Calculated properties

1. Ca2Ag3AuGe2S8 [P2]: SCAN+rVV10 calculated band gap 1.03 eV
2. Ti3NbC2N2 [R3m]: DFT (r2SCAN) density of states within about 0.4 eV of the Fermi level 0.362 states/eV per atom
3. pentavanadium octasulfide (V5S8) [C2/m], zirconium substituting for vanadium (Zr_V) (site 1 of 3), 1 of 10 replaced: r2SCAN+D3(BJ) (remark: doubtful: it includes the strain energy of another functional's geometry) substitution energy -1.90 eV
4. ordered Hf0.5Zr0.375Ti0.125(1 1 0) slab [Pmn21], d_slab = 10.6 Å: DFT (r2SCAN) surface energy 2.03 J/m2
5. Ba2Mg6Si3 [P-62m]: SevenNet-l3i5 (machine-learned potential) shear modulus (Hill average) 17.68 GPa, Young's modulus (Hill average) 45.76 GPa, elastic constant C11 64.45 GPa, elastic constant C12 26.78 GPa, elastic constant C13 19.97 GPa, elastic constant C33 71.23 GPa
6. In2PbF4 [I4/mmm], sheet, 4 layers: r2SCAN+rVV10 ionization energy 4.75 eV
7. La2RhPtP2 [P3m1], neutral rhodium vacancy (VRh), 54-atom cell, chemical potentials of the pure elements: mBEEF (remark: doubtful: it includes the strain energy of another functional's geometry) formation energy 0.91 eV
8. ThCr2Si2-type HoFe2Si2: DFT-PBEsol (remark: doubtful) lattice constant c 9.431 Å; vs experimental value: a = 3.901, c = 9.921 Å (ThCr2Si2 type)
9. ullmannite nickel antimony sulfide(0 0 1) slab, d_slab = 5.9 Å: DFT-PBEsol density of states within about 0.2 eV of the Fermi level 0.650 states/eV per atom
10. Ta2V4RhNi [Pm]: PET-OMat-S (machine-learned potential) formation energy -0.18 eV/atom
11. B2 MgTb: DFT-PBEsol lattice constant a 3.764 Å; vs experimental value: a = 3.796 Å (diffraction)
12. ordered La3SnTe1.5S0.5 [P-1]: DFT (r2SCAN) density of states within about 0.4 eV of the Fermi level 0.410 states/eV per atom
13. B8N3P4As [Pmm2]: hybrid DFT (HSE06) calculated widest gap near the Fermi level 1.323 eV, calculated gap between filled and empty levels 1.323 eV
14. MgLa2SnO6 [R-3], zirconium substituting for lanthanum (ZrLa), 1 of 6 replaced: DFT-PBEsol calculated widest gap near the Fermi level 2.050 eV, calculated gap between filled and empty levels 0.074 eV
15. CaSc4Zn5(1 0 1) slab [P4/mmm], d_slab = 13.2 Å: DFT-PBEsol density of states within about 0.2 eV of the Fermi level 0.999 states/eV per atom
16. ordered In0.5Ga0.5F3(11-20) slab [R-3], d_slab = 12.9 Å: DFT-PBEsol surface energy 0.70 J/m2